Ba₃Sn₂ in P4₃2₁2, uniaxial [001] strain of -1% by r2SCAN => lattice parameter along the a axis 6.685 Å, c lattice constant 17.88 Å, density 5.398 g/cm3, avg. NN distance rNN 3.336 Å, shortest Ba–neighbor distance in the first coordination shell 3.541 Å, maximum first-shell bond length around barium 4.655 Å
Co₇PtPd₆ in P4/mmm, external pressure of 8 GPa by PBEsol => lattice parameter along the a axis 2.605 Å, c lattice constant 25.35 Å, density 12.03 g/cm3, avg. NN distance rNN 2.581 Å, shortest Co–neighbor distance in the first coordination shell 2.577 Å, maximum first-shell bond length around cobalt 2.605 Å
rock-salt PbTe in Fm-3m by PBEsol => lattice parameter along the a axis 6.444 Å, density 8.312 g/cm3, avg. NN distance rNN 3.222 Å, shortest Te–neighbor distance in the first coordination shell 3.222 Å, maximum first-shell bond length around tellurium 3.222 Å [lab value: a = 6.45 Å (286 K), density = 8.164 g/cm³ (rock salt)]
MnSnO₃ in R3c by PBEsol => lattice parameter along the a axis 5.363 Å, c lattice constant 14.07 Å, density 6.299 g/cm3, avg. NN distance rNN 2.060 Å, shortest Sn–neighbor distance in the first coordination shell 2.059 Å, maximum first-shell bond length around tin 2.133 Å
MoSSe in P6̄m2, uniaxial [112̄0] strain of +1% by rev-vdW-DF2 => lattice parameter along the a axis 3.235 Å, c lattice constant 12.65 Å, density 5.959 g/cm3, avg. NN distance rNN 2.473 Å, shortest S–neighbor distance in the first coordination shell 2.422 Å, maximum first-shell bond length around sulfur 2.431 Å
Na₂Bi₂SO₃ in Imm2 by r2SCAN+D3(BJ) => lattice parameter along the a axis 4.649 Å, b 4.720 Å, c lattice constant 14.33 Å, density 5.746 g/cm3, avg. NN distance rNN 2.331 Å
Y₂InGaO₆ in R3 by r2SCAN => lattice parameter along the a axis 5.515 Å, c lattice constant 14.62 Å, density 5.929 g/cm3, avg. NN distance rNN 2.080 Å, shortest O–neighbor distance in the first coordination shell 2.005 Å, maximum first-shell bond length around oxygen 2.375 Å
Ti₃PtSi₄ in P2₁/m, uniaxial [100] strain of +2.4% by PBE => lattice parameter along the a axis 6.874 Å, b 3.663 Å, c lattice constant 9.601 Å, density 6.199 g/cm3, avg. NN distance rNN 2.485 Å, shortest Ti–neighbor distance in the first coordination shell 2.505 Å
In₂GaAl₃N₆ in Cm, uniaxial [010] strain of +0.8% by PBEsol => lattice parameter along the a axis 11.90 Å, b 3.275 Å, c lattice constant 7.784 Å, density 5.262 g/cm3, avg. NN distance rNN 1.942 Å, shortest In–neighbor distance in the first coordination shell 2.087 Å
ordered SnS₁.₇₅Se₀.₂₅ in R3m, under biaxial strain of +1.2% in the (0001) plane by PBEsol => lattice parameter along the a axis 7.483 Å, c lattice constant 17.80 Å, density 4.490 g/cm3, avg. NN distance rNN 2.587 Å, shortest Se–neighbor distance in the first coordination shell 2.703 Å, maximum first-shell bond length around selenium 2.703 Å
Ba₂CrSeO₆ in Fm3̄m by PBE+U => lattice parameter along the a axis 8.075 Å
Ba₂FeNbO₆ in Amm2, under biaxial strain of -0.8% in the (001) plane by PBE => lattice parameter along the a axis 8.354 Å, b 5.660 Å, c lattice constant 5.726 Å, density 6.370 g/cm3, avg. NN distance rNN 2.152 Å, shortest Nb–neighbor distance in the first coordination shell 1.969 Å
Pb3ZrTi2O9 in Cmmm, at 2.5 GPa by r2SCAN => lattice parameter along the a axis 5.649 Å, b 16.93 Å, c lattice constant 4.015 Å, density 8.240 g/cm3, avg. NN distance rNN 2.085 Å, shortest Pb–neighbor distance in the first coordination shell 2.516 Å
ScCu2GaO4 in P-3m1, -0.8% uniaxial strain along [0001] by PBEsol => lattice parameter along the a axis 3.102 Å, c lattice constant 11.30 Å, density 5.394 g/cm3, avg. NN distance rNN 1.876 Å, shortest Ga–neighbor distance in the first coordination shell 2.031 Å, maximum first-shell bond length around gallium 2.031 Å
Pb2ZrTiO6 in Amm2 by PBEsol => lattice parameter along the a axis 7.934 Å, b 5.771 Å, c lattice constant 5.939 Å, density 7.933 g/cm3, avg. NN distance rNN 2.013 Å
SnGe7Se8 in Cm, -1% uniaxial strain along [100] by rev-vdW-DF2 => lattice parameter along the a axis 8.756 Å, b 7.881 Å, c lattice constant 11.09 Å, density 5.465 g/cm3, avg. NN distance rNN 2.599 Å, shortest Sn–neighbor distance in the first coordination shell 2.800 Å
HoNiSn in Pnma by PBE => lattice parameter along the a axis 7.096 Å, b 4.447 Å, c lattice constant 7.664 Å [lab value: a = 7.063, b = 4.438, c = 7.64 Å (X-ray powder diffraction, on the paper's own axes)]
Li₂H₆SeSO₁₀ in P1, under biaxial strain of +1.6% in the (010) plane by PBEsol => lattice parameter along the a axis 5.448 Å, b 5.446 Å, c lattice constant 7.736 Å, density 2.391 g/cm3, avg. NN distance rNN 1.327 Å, shortest Se–neighbor distance in the first coordination shell 1.634 Å
MoReS₃Te in P3m1 by PBE+D3(BJ) => lattice parameter along the a axis 3.175 Å, c lattice constant 12.70 Å, density 7.578 g/cm3, avg. NN distance rNN 2.454 Å
MnFe₂Sn in P4/mmm by PBEsol (remark: doubtful) => lattice parameter along the a axis 4.034 Å, c lattice constant 6.290 Å
hexagonal Ni₂In in P6₃/mmc, external pressure of 10 GPa by r2SCAN => lattice parameter along the a axis 4.195 Å, c lattice constant 5.082 Å, density 9.957 g/cm3, avg. NN distance rNN 2.462 Å, In-site bond length averaged over the 11 nearest neighbours 2.614 Å [lab value: Ni2In (B8_2, P63/mmc) at ambient pressure: a = 4.19, c = 5.16 Å]
MgZn5O6 in Cm, +3.6% uniaxial strain along [001] by PBE => lattice parameter along the a axis 11.87 Å, b 3.257 Å, c lattice constant 8.041 Å, density 4.956 g/cm3, avg. NN distance rNN 2.003 Å, shortest O–neighbor distance in the first coordination shell 1.987 Å
ordered Ge₀.₃₇₅Sn₀.₃₇₅Si₀.₂₅ in Cm, external pressure of 3 GPa by PBE => lattice parameter along the a axis 10.35 Å, b 4.195 Å, c lattice constant 10.09 Å, density 4.776 g/cm3, avg. NN distance rNN 2.483 Å, shortest Sn–neighbor distance in the first coordination shell 2.562 Å
BaSrHfZrO6 in R-3m, +1% uniaxial strain along [1-100] by PBEsol => lattice parameter along the a axis 5.902 Å, c lattice constant 28.63 Å, density 6.856 g/cm3, avg. NN distance rNN 2.241 Å, shortest O–neighbor distance in the first coordination shell 2.063 Å, maximum first-shell bond length around oxygen 2.092 Å